r²SCAN+rVV10 run on Co5V4MgLi3Ge5 (space group Imm2) finished: formation energy = -0.29 eV/atom
r²SCAN+rVV10 run on PrRhO3 (space group Pnma) finished: formation energy = -2.38 eV/atom [experiment: formation enthalpy -1176 kJ/mol (extrapolated from measurements at 875 to 1,325 K, at 298 K, from a solid-state electrochemical cell)]